1. AlIn2GaP4 [P-42m]: GFN1-xTB (tight binding) atomic volume 23.9 Å3/atom
2. O4VW [Cmmm, orthorhombic]: MACE-MPA-0 (machine-learned potential) (remark: doubtful: it relaxed to a cell whose proportions differ from the given one's by over 8%) atomic volume 11.5 Å3/atom
3. rutile O2V [P42/mnm, tetragonal]: MACE-MPA-0 (machine-learned potential) atomic volume 10.3 Å3/atom; vs observed: volume 9.77 Å³/atom (diffraction)
4. MgB2 [Cmmm]: PBE atomic volume 9.6 Å3/atom; vs observed: MgB2 (P6/mmm): volume 9.68 Å³/atom (diffraction)
5. ordered GaSe0.5S0.5 [P-3m1, trigonal]: MACE-MPA-0+D3(BJ) (machine-learned potential) atomic volume 23.5 Å3/atom
6. Pb3SeSnTe3 [P4/mmm, tetragonal]: PBE atomic volume 33.5 Å3/atom
7. FeMnNi [P3m1, trigonal]: SevenNet-l3i5 (machine-learned potential) atomic volume 10.5 Å3/atom
8. IIn [Cmcm, orthorhombic]: PBE+SOC atomic volume 39.1 Å3/atom; vs observed: volume 37.35 Å³/atom (diffraction)
9. PdSSe [P212121, orthorhombic]: PBEsol atomic volume 20.0 Å3/atom
10. ordered LiTa0.5Nb0.5O3 [C2, monoclinic]: MACE-MPA-0 (machine-learned potential) atomic volume 12.6 Å3/atom
11. BiSbTe3 [Cm, monoclinic]: PET-OMAD-S+D3(BJ) (machine-learned potential) atomic volume 30.6 Å3/atom
12. wurtzite HgS: PBEsol atomic volume 25.5 Å3/atom; vs observed: HgS (F-43m): volume 25.05 Å³/atom (diffraction)
13. ordered InP0.6Sb0.4 [R3m, rhombohedral]: r2SCAN atomic volume 29.4 Å3/atom
14. ordered Sn0.5Si2.5C [Cm, monoclinic]: GFN1-xTB (tight binding) atomic volume 15.8 Å3/atom
15. BMnTi [Fmmm, orthorhombic]: PBEsol atomic volume 10.0 Å3/atom
16. ordered Sn0.5Ge0.25Si0.25O2 [C2/m, monoclinic]: RPBE atomic volume 10.9 Å3/atom
17. Mg2CdZn3S3Se3 [P31m]: PET-OMAD-S (machine-learned potential) atomic volume 22.8 Å3/atom
18. Ga4AlP5 [R3m]: PBEsol atomic volume 20.2 Å3/atom
19. ordered Al0.5In0.5BO3 [R-3, rhombohedral]: PBEsol atomic volume 9.2 Å3/atom
20. hcp Mg [P63/mmc, hexagonal]: LDA atomic volume 22.3 Å3/atom; vs observed: volume 23.24 Å³/atom (diffraction)
21. ordered Si0.25Ge0.75C [Pm-3m, cubic]: r2SCAN+rVV10 atomic volume 9.8 Å3/atom
22. YBr [P-3m1]: r2SCAN+D3(BJ) atomic volume 30.6 Å3/atom
23. H4Na2Pd [I4/mmm, tetragonal]: PBE atomic volume 13.4 Å3/atom
24. In2SeS [Cm]: PBE+D3(BJ) atomic volume 27.8 Å3/atom